cubic perovskite SrNbO3 [Pm-3m]
functional: DFT-PBEsol
volume: 12.9 Å³ per atom
measured: SrNbO3 (Pnma): volume 13.07 Å³/atom (diffraction)

Ba$_{2}$ZrTiO$_{6}$ (barium zirconium titanium oxide) [Fm$\bar{3}$m, cubic], +0.8% biaxial strain parallel to (110)
functional: hybrid DFT (HSE06)
theoretical smallest direct gap: 3.831 eV

SnSi$_{2}$Ge$_{3}$ [Imm2, orthorhombic], +1.2% biaxial strain parallel to (001)
functional: GFN1-xTB (tight binding)
volume: 24.7 Å³ per atom

Cu$_{2}$InAlO$_{4}$ (copper indium aluminum oxide) [C2/m, monoclinic], -1% biaxial strain parallel to (001)
functional: AM05
remark: doubtful
hole mass (harmonic mean over directions): 2.983 m_e

WZ GaAs, at 2 GPa
functional: GW (G0W0 from PBEsol)
theoretical smallest direct gap: 1.337 eV
measured: GaAs (F-43m) at ambient pressure: band gap 1.4 eV (300 K)

Al$_{5}$B$_{2}$P$_{7}$ [Imm2, orthorhombic], -1.5% biaxial strain parallel to (001)
functional: DFT-PBE
mean electron mass: 0.38 electron masses

CdZnTe$_{2}$ (cadmium zinc telluride) [P3m1, trigonal]
functional: DFT-PBE
volume: 32.8 Å³ per atom

VHfZrNbO8 [I-4], at 4.5 GPa
functional: DFT-PBEsol
largest spin moment on one atom: 1.341 μB

intermetallic PtAl [P$\bar{6}$m2, hexagonal]
functional: PET-OMat-S (machine-learned potential)
lowest optical phonon at the zone centre (negative if imaginary): 191.6 cm⁻¹

InLiO [C2/m]
functional: DFT (LDA)
density of states within about 0.4 eV of the Fermi level: 0.139 states/eV per atom

WMo2S6 [Cm], +1.5% uniaxial strain along [010]
functional: PBE+D3(BJ)
lattice constant a: 15.05 Å
lattice constant b: 3.201 Å
lattice constant c: 6.985 Å
density: 6.030 g/cm³
mean distance to the nearest neighbour: 2.397 Å
shortest distance from W to its first shell of neighbours: 2.395 Å

CdSnSe$_{2}$ (cadmium tin selenide) [P$\bar{6}$m2, hexagonal]
functional: rVV10
volume: 34.6 Å³ per atom

TiAl3-type VPt$_{3}$, -3% strain applied along the [110] axis
functional: DFT-PBEsol
density of states within about 0.2 eV of the Fermi level: 0.886 states/eV per atom
mean Fermi velocity: 3.323 10⁵ m/s
spin polarisation near the Fermi level: 24.43 %
largest spin moment on one atom: 0.531 μB
energy relative to the unstrained cell: 17.23 meV/atom
uniaxial stress, positive in tension: -13.31 GPa
measured: unstrained VPt3 (phase not stated): ordered moment 1 μB (for V, 1.7 K, atomically ordered)

V$_{2}$STe$_{2}$ [P$\bar{6}$m2, hexagonal]
functional: PET-OMat-S (machine-learned potential)
bulk modulus: 34 GPa

W3MoS8 [Pmm2], -2.4% biaxial strain in the (010) plane
functional: PBE+D3(BJ)
lattice constant a: 3.076 Å
lattice constant b: 12.21 Å
lattice constant c: 5.329 Å
density: 7.500 g/cm³
mean distance to the nearest neighbour: 2.391 Å
shortest distance from Mo to its first shell of neighbours: 2.387 Å

Nb [Im-3m]
functional: DFT-PBEsol
volume: 17.4 Å³ per atom
measured: volume 18.07 Å³/atom (diffraction)

Ge$_{2}$SiN$_{4}$ [I$\bar{4}$2d, tetragonal], -1.5% strain applied along the [100] axis
functional: PBE+D3
theoretical smallest direct gap: 2.526 eV

WMo$_{3}$SeTe$_{7}$, 2D sheet, biaxial in-plane strain ε = +1%
functional: DFT-PBE
remark: doubtful
work function: 3.77 eV

CdHgZn$_{2}$S$_{4}$ (cadmium mercury zinc sulfide) [P3m1, trigonal]
functional: PET-OMAD-S (machine-learned potential)
remark: without LO-TO splitting
top optical phonon: 334 cm⁻¹

HfZrTi2O8 [P-4m2], -2.4% biaxial strain in the (110) plane
functional: AM05
volume: 12.5 Å³ per atom

Mn2OS [P21/m]
functional: SevenNet-l3i5 (machine-learned potential)
remark: doubtful: it relaxed to a cell whose proportions differ from the given one's by over 8%
bulk modulus: 58 GPa

Th$_{2}$CoN$_{3}$ (thorium cobalt nitride) [Immm, orthorhombic]
functional: DFT (LDA)
volume: 13.4 Å³ per atom

2H delafossite CuGaO$_{2}$, +2% biaxial strain parallel to (0001)
functional: PET-OMAD-S+D3(BJ) (machine-learned potential)
lowest optical phonon at the zone centre (negative if imaginary): 43.41 cm⁻¹

WMoO$_{4}$ (tungsten molybdenum oxide) [Cm, monoclinic], at 4.5 GPa
functional: DFT (LDA)
remark: doubtful
mean electron mass: 0.61 electron masses

bismuth titanium aluminum oxide (Bi2TiAlO6) [No. 38], under uniaxial strain of +2% in the [010] direction
functional: SevenNet-0 (machine-learned potential)
volume: 12.5 Å³ per atom

B2 MgAg [Pm$\bar{3}$m, cubic], -1.5% biaxial strain parallel to (111)
functional: vdW-DF-C09
volume: 17.3 Å³ per atom
measured: unstrained MgAg (Pm-3m): volume 18.00 Å³/atom (diffraction)

CdZnO$_{2}$ (cadmium zinc oxide) [Pmc2$_{1}$, orthorhombic], +1.5% biaxial strain parallel to (010)
functional: DFT-PBEsol
volume: 14.0 Å³ per atom

TiMoGe2Si2 [C2], -1.2% biaxial strain in the (100) plane
functional: DFT-PBE
theoretical band gap: 0.00 eV

rhombohedral KNbO$_{3}$, +2% biaxial strain parallel to (0001)
functional: DFT (LDA)
energy relative to the unstrained cell: 9.595 meV/atom
mean in-plane stress, positive in tension: 6.004 GPa

orthorhombic Ag2SO4 [Fddd]
functional: DFT-PBEsol
remark: doubtful
hole mass (harmonic mean over directions): 1.171 m_e

Zn$_{7}$S$_{4}$Se$_{3}$ [R3m, rhombohedral], R3m ordered phase, 43% dissimilar pairs
functional: DFT-PBE
energy relative to the R3m order with 29% unlike pairs: 0.201 meV/atom

Mg$_{2}$CdCu$_{3}$O$_{6}$ (magnesium cadmium copper oxide) [P3m1, trigonal]
functional: PET-OMat-S (machine-learned potential)
remark: without LO-TO splitting
top optical phonon: 497 cm⁻¹